MACE-MPA-0 (machine-learned potential) run on Mg2SnSiN4 (Pc) finished: incompressibility = 139 GPa
r²SCAN run on MoSiC2 (P63mc, hexagonal), at 6 GPa finished: total DOS at the Fermi energy = 0.300 states/eV per atom
PBEsol run on Zn6SSe5 (P3m1) finished: calculated density = 5.180 g/cm3, nearest-neighbor distance averaged over all atoms = 2.409 Å, a-axis lattice constant = 3.948 Å, unit-cell edge length c = 19.46 Å, average of the 4 shortest interatomic distances from the Zn site = 2.423 Å
PBEsol run on epsilon-FeSi (P213), +1.6% uniaxial strain along [111] (remark: doubtful: the gap is so narrow that the bands may be crossed or inverted) finished: calculated Eg^dir = 0.129 eV [experiment: unstrained FeSi (cubic FeSi (B20), P213): smallest direct gap 0.07 eV (single crystal, 7 K, spectroscopic ellipsometry)]
HSE06@PBE run on AlB2As3 (Cmcm, orthorhombic) finished: calculated E_gap = 0.8 eV
PBE+D3(BJ) run on chalcopyrite ZnSnP2 (I-42d), -1.5% uniaxial strain along [001] finished: atomic volume = 23 Å^3/atom
PET-MAD-S 1.6+D3(BJ) (machine-learned potential) run on In7NP6 (Imm2, orthorhombic) (remark: without LO-TO splitting) finished: maximum zone-center phonon frequency (no LO-TO splitting) = 507 cm^-1
revPBE+D3 run on BiSbSe2Te (R3m, rhombohedral), ε_biax = -1.5% in the (0001) plane finished: atomic volume = 29 Å^3/atom
PBEsol run on MgIn2Te4 (I-4), on the lattice of CdIn2Te4 finished: nearest-neighbor distance averaged over all atoms = 2.805 Å, average of the 4 shortest interatomic distances from the Mg site = 2.806 Å
PBEsol run on HfNb4N5 (Immm, orthorhombic), at 10 GPa finished: atomic volume = 10 Å^3/atom
PBEsol run on AgFeF4 (Cmmm), -1% uniaxial strain along [100] finished: calculated E_gap = 0.3 eV
PBE run on B1 MgSe finished: atomic volume = 21 Å^3/atom
HSE06@PBE run on AlB2N3 (Cmcm), at 8 GPa finished: calculated Eg^dir = 4.377 eV
PET-OMat-S (machine-learned potential) run on Pb2TiSnO6 (P4/mmm), at 10 GPa finished: atomic volume = 13 Å^3/atom
PBEsol run on Cd3Mg3SSe5 (P3m1, trigonal) finished: hole eff. mass (directional harmonic avg.) = 0.394 mₑ, VRH shear modulus G = 14.90 GPa, polycrystalline Young's modulus (Hill) = 40.74 GPa, C11 = 72.81 GPa, C12 = 44.07 GPa
PBEsol run on Na4NiPdAs4 (C2/m, monoclinic) finished: calculated density = 4.347 g/cm3, nearest-neighbor distance averaged over all atoms = 2.634 Å, a-axis lattice constant = 13.42 Å, lattice parameter b = 5.858 Å, unit-cell edge length c = 5.414 Å, conventional unit cell angle β = 91.83 degrees